Computed values

cubic Ga3BP4 (P-43m, #215); DFT (PBEsol) (remark: doubtful); mean electronic relative permittivity: 11.14; mean lattice thermal conductivity at 300 K: 47.45 W/(m K); mean lattice thermal conductivity at 300 K with a single isotope of each element: 50.41 W/(m K); long-wavelength refractive index (mean over directions): 3.338
vacancy-ordered double perovskite Rb2SnCl6, P = 0.5 GPa; r2SCAN meta-GGA; volume: 28.2 Å³/atom; vs expt.: Rb2SnCl6 (Fm-3m) at ambient pressure: volume = 28.94 Å³/atom (diffraction)
tetragonal TaIr2Al (P4/mmm, #123); r2SCAN meta-GGA; elastic Debye temperature: 397.7 K
rhombohedral MgSiO3 (R-3c, #167); DFT (PBE); formation energy: -2.48 eV/atom; vs expt.: MgSiO3 (enstatite, Pbca): formation enthalpy = -1550 kJ/mol (298 K)
rock-salt AgBr (Fm-3m); DFT (PBEsol); lattice constant a: 5.673 Å; density: 6.832 g/cm³; mean distance to the nearest neighbour: 2.836 Å; mean distance from Br to its 6 nearest neighbours: 2.836 Å; vs expt.: a = 5.774 Å (fcc), density = 6473 kg/m³ (cubic, 293 K)
Pt5InP (P4/mmm); DFT-LDA; density of states within about 0.2 eV of the Fermi level: 0.176 states/eV per atom
β-Li3N (P63/mmc), +3% uniaxial strain along [1-100]; WC; energy relative to the unstrained cell: 2.108 meV/atom; uniaxial stress, positive in tension: 2.375 GPa
zinc-blende AlSb; DFT (PBE); volume: 30.4 Å³/atom; vs expt.: volume = 28.86 Å³/atom (diffraction)
w-BN (P6_3mc, #186); GW (G₀W₀@PBE); theoretical band gap: 6.75 eV; vs expt.: BN (phase not stated): band gap = 6.4 eV (300 K, indirect)
rhombohedral SrCAs2 (R-3m, #166); r2SCAN meta-GGA; volume: 34.1 Å³/atom
cubic TaGa3 (Pm-3m, #221); rSCAN; density of states within about 0.2 eV of the Fermi level: 0.585 states/eV per atom
half-Heusler LiCdAs (F-43m, #216); DFT (PBEsol); volume: 20.2 Å³/atom
cubic Hf4CN3 (Pm-3m, #221); r2SCAN meta-GGA (remark: doubtful: it includes the strain energy of another functional's geometry); formation energy: -1.83 eV/atom
cubic NaO4Cl (F-43m); r2SCAN meta-GGA; theoretical band gap: 5.32 eV
half-Heusler ScNiSb (F-43m), at 7.5 GPa; GW (G₀W₀@PBE); theoretical band gap: 0.70 eV; vs expt.: ScNiSb (F-43m) at ambient pressure: band gap = 0.38 eV (Arrhenius fit of resistivity)
trigonal InAl2PAs2 (P3m1, #156), -0.75% axial strain in the [1-100] direction; DFT (PBEsol); volume: 23.6 Å³/atom
KBiS2 (R-3m); WC (remark: doubtful: it includes the strain energy of another functional's geometry); formation energy: -0.83 eV/atom
rock-salt SrS; PBEsol on HSE06 bands + spin-orbit coupling; electron mobility at 300 K (mean over directions): 55.77 cm²/(V s)
cubic TiNiGe (F-43m, #216), lattice parameters set to TiPtGe values; DFT (PBEsol); hole mass (harmonic mean over directions): 0.873 m_e; largest spin moment on one atom: 0.000 μB
cubic LuN (Fm-3m, #225); RPBE; density of states within about 0.2 eV of the Fermi level: 0.028 states/eV per atom
trigonal MoNbSi (P3m1, #156); DFT (PBEsol); density of states within about 0.2 eV of the Fermi level: 0.649 states/eV per atom; mean Fermi velocity: 5.457 10⁵ m/s; shear modulus (Hill average): 45.28 GPa; Young's modulus (Hill average): 125.4 GPa; elastic constant C11: 241.8 GPa; elastic constant C12: 111.4 GPa
cubic Nb (Im-3m, #229), (001) biaxial strain, ε = +1.5%; LAK; density of states within about 0.2 eV of the Fermi level: 1.563 states/eV per atom; mean Fermi velocity: 5.286 10⁵ m/s; Drude plasma energy (mean over directions): 8.368 eV; Drude plasma energy (in the basal plane): 8.296 eV; Drude plasma energy (along c): 8.510 eV; resistivity times mean free path, ρλ (mean over directions): 4.365 10⁻¹⁶ Ω m²; vs expt.: unstrained Nb (Im-3m): plasma energy = 7.21 eV (from infrared Drude fit, optical), plasma energy = 7.91 eV (from infrared Drude fit, optical), product of resistivity and mean free path = 3.7 10⁻¹⁶ Ω m² (the empirical constant of Goodman and Kuhn)
rock-salt PbSe, P = 4 GPa; DFT (PBE); bulk modulus: 64 GPa; vs expt.: PbSe (cubic, Fm-3m) at ambient pressure: bulk modulus = 54 GPa (from elastic constants)
L10 PdZn (P4/mmm, #123); DFT-LDA; resistivity times mean free path, ρλ (mean over directions): 10.56 10⁻¹⁶ Ω m²; resistivity times mean free path, ρλ (in the basal plane): 14.04 10⁻¹⁶ Ω m²; resistivity times mean free path, ρλ (along c): 7.068 10⁻¹⁶ Ω m²; Poisson's ratio (Hill average): 0.355; longitudinal speed of sound in a polycrystal: 5.012 km/s; transverse speed of sound in a polycrystal: 2.376 km/s
Ba4Te3S (Pm-3m); r2SCAN+D3(BJ); formation energy: -2.16 eV/atom
tetragonal TiNbC2 (I4_1/amd, #141); r2SCAN meta-GGA; bulk modulus: 290 GPa
hexagonal VTaCN (P-6m2, #187); DFT (PBEsol); formation energy: -0.76 eV/atom
rhombohedral InScAl2N4 (R-3m, #166); r2SCAN meta-GGA (remark: doubtful: it includes the strain energy of another functional's geometry); formation energy: -1.17 eV/atom
tetragonal ScGaAlN3 (I4mm, #107), +3% [110]/[001] shear strain; SCAN; hole mass (harmonic mean over directions): 0.371 m_e; energy relative to the unstrained cell: 5.739 meV/atom; shear stress: 6.142 GPa
tetragonal ZrAg (P4/nmm, #129), lattice parameters set to TiAg values; DFT (PBEsol) (remark: doubtful); resistivity from phonons at 300 K (along c): 17.33 μΩ cm; electron-phonon coupling constant λ: 0.327
rhombohedral ScAlN2 (R3m, #160), -0.8% axial strain in the [1-100] direction; LAK (remark: doubtful: the k-points may have missed a band edge, or a crossing of bands); mean electron effective mass: 1.61 m_e
orthorhombic GaInSb2 (C222, #21); DFT (PBEsol); lowest optical phonon at the zone centre (negative if imaginary): 25.03 cm⁻¹